Computed values

Na₂Ta₂Se₃S in P3m1, trigonal, -2% biaxial strain in the (0001) plane by GGA-PBEsol → hole effective mass (harmonic mean over directions) 0.498 m_e, energy relative to the unstrained structure 8.992 meV atom⁻¹, half-trace of the in-plane stress tensor (compression negative) -3.709 GPa
GeSi13 in Cm, at 1 GPa by HSE06@PBE → calculated band gap 1.1 eV
Ru₁₁Si₅ in Pm3̄m, cubic by MS-PBEl → density of electronic states g(E) within roughly 0.4 eV on either side of the Fermi level 0.737 states/eV per atom, degree of spin polarisation around EF -23.49 %, max. atomic spin moment ms 0.685 μ_B
YGaCl₆ in R3̄, rhombohedral, on the lattice of BiGaCl6 by r²SCAN → Debye temperature (elastic) 283.8 K
Al₇PSb₆ in I4̄m2, tetragonal by GGA-PBEsol → bulk modulus B 57 GPa
Na3AlF6 in I4/mmm, at 15 GPa by HSE (remark: doubtful) → hole effective mass (harmonic mean over directions) 4.430 m_e
BiO2 in C2/c, +3% biaxial strain in the (001) plane, other dimensions held by GW (G0W0 from r2SCAN) → calculated band gap 2.1 eV; vs experiment: unstrained BiO2 (C2/c): optical gap = 2.0 eV (at an unstated temperature)
GdCu₂Ge₂ in I4/mmm, tetragonal by r²SCAN → density of electronic states g(E) within roughly 0.2 eV on either side of the Fermi level 0.228 states/eV per atom, degree of spin polarisation around EF -4.27 %, max. atomic spin moment ms 6.814 μ_B
3R-ScCuO₂, +3% biaxial strain in the (0001) plane by GW (G0W0 from r2SCAN) → calculated band gap 3.4 eV; vs experiment: unstrained ScCuO2 (3-layer polytype, R-3m): optical gap = 3.88 eV (powder, UV-vis absorption spectra)
Fe₂IrRh₃Pt₃ in Cm, monoclinic, +1.5% biaxial strain in the (010) plane by mBEEF (remark: not the ground state) → net spin moment 0.9 μB/atom
V₃Cr₃RhGa in R3, rhombohedral by optB86b-vdW → calculated band gap 0.0 eV
Ti₆In₂O in Fm3̄m, cubic by GGA-PBEsol → mean atomic volume 16 Å^3/atom